PBE0@PBE gives fluorite-type magnesium fluoride (ε_[110] = -2%, uniaxial) a calculated band gap Eg of 9.2 eV. Measurements on unstrained MgF2 (P42/mnm) find a band gap of 12.4 eV (reflectance). r2SCAN+rVV10 gives Pt3Se10Sn2 in P-3m1 a calculated band gap Eg of 0.0 eV.